Computed values

CsCl-type TlI (Pm-3m)
functional: r²SCAN+D3
unit-cell edge length a: 4.204 angstrom
experimental value: a = 4.2 Å (CsCl type, 298 K)

alpha-tellurium(IV) oxide (P41212)
functional: HSE
computed E_g (direct): 4.20 eV
experimental value: smallest direct gap = 3.79 eV (alpha-TeO2 (paratellurite), powder, diffuse reflectance spectroscopy)

protonated trititanate (C2/m)
functional: optB88-vdW
formation energy from the elements: -2.67 eV atom⁻¹

L12 HfRh3
functional: revTPSS
net spin moment: 0.00 μB per atom

α-divanadium pentoxide (Pmmn)
functional: rVV10
formation energy from the elements: -2.44 eV atom⁻¹
experimental value: formation enthalpy = -1550.6 kJ/mol, or -2.2958 eV/atom (298.15 K, combustion calorimetry)

defect stannite HgIn2Te4
functional: PBE+D3
high-frequency relative permittivity: 12.5
experimental value: electronic permittivity = 8.53 (defect stannite, single crystal, along c, 300 K, infrared reflectivity)

rock-salt NaCl (Fm-3m)
functional: revPBE+D3
remark: without LO-TO splitting
highest-frequency Γ mode without LO–TO splitting: 181 cm^-1
experimental value: NaCl (Fm-3m): highest zone-centre phonon = 164 cm⁻¹ (film, far-infrared transmission)

sodium trihydrogen selenite (P21/c)
functional: AM05
V/N: 12.8 A^3/atom

hexagonal pentatitanium trisilicide
functional: HSE
V/N: 15.2 A^3/atom
experimental value: volume = 15.57 Å³/atom (diffraction)

α-molybdic anhydride
functional: r²SCAN0
computed energy gap: 4.57 eV
experimental value: optical gap = 3.05 eV

CaC2-type barium dioxide
functional: DFT-LDA
high-frequency relative permittivity: 3.72

brownmillerite Sr2Co2O5 (Ima2)
functional: PBE+D3
V/N: 13.0 A^3/atom
experimental value: volume = 13.36 Å³/atom (diffraction)